SrZrAs2O8 [C2/m] by DD-r²SCANH+SOC -> calculated band-gap energy 7.29 eV
ScNbO$_{4}$ (scandium niobate) [I4$_{1}$/a, no. 88] by revPBE0 -> calculated band-gap energy 5.74 eV [lab value: ScNbO4 (monoclinic wolframite-type, P2/c): band gap = 4.8 eV (powder, UV-vis diffuse reflectance)]
Al$_{3}$PSb$_{2}$ [I$\bar{4}$m2, no. 119], under 6 GPa pressure by DFT-HSE06 -> calculated band-gap energy 1.47 eV
MgHg2Zn2Se5 [I-4m2] by evGW@r²SCAN -> calculated band-gap energy 1.53 eV
Hg$_{2}$Be$_{4}$S$_{3}$Se$_{3}$ [P3m1, no. 156] by sX-LDA -> calculated band-gap energy 1.70 eV
HfSi$_{2}$ (hafnium disilicide) [P6$_{4}$22, no. 181] by DFT-HSE06 -> calculated band-gap energy 0.00 eV [lab value: HfSi2 (Cmcm): band gap = 0 eV (metallic, no gap)]
KLi$_{2}$BN$_{2}$ [I4/mmm, no. 139] by DFT-HSE06 -> calculated band-gap energy 4.41 eV
Ta$_{2}$Co [I4/mcm, no. 140], -1% isotropic strain within the (001) plane by r²SCAN+SOC -> calculated band-gap energy 0.00 eV [lab value: unstrained Ta2Co (C16, I4/mcm): band gap = 0 eV (a metal, no gap)]
In$_{4}$GaPAs$_{4}$ [Imm2, no. 44], uniaxial strain ∥ [010]: -0.8% by DFT-HSE06 -> calculated band-gap energy 0.63 eV
MgCN$_{2}$ (magnesium cyanamide) [P6$_{3}$/mmc, no. 194], shear strain of +2.25% between the [1$\bar{1}$00] and [0001] directions by DFT-HSE06 -> calculated band-gap energy 5.00 eV
baddeleyite-type TaNO, +1% isotropic strain within the (001) plane by DFT-HSE06 -> calculated band-gap energy 3.07 eV [lab value: unstrained TaNO (P21/c): band gap = 2.29 eV]
pyrite-type magnesium peroxide by evGW0@PBEsol -> calculated band-gap energy 8.01 eV [lab value: MgO2 (Pa-3): optical gap = 4.41 eV (nanostructure, UV-Vis absorption)]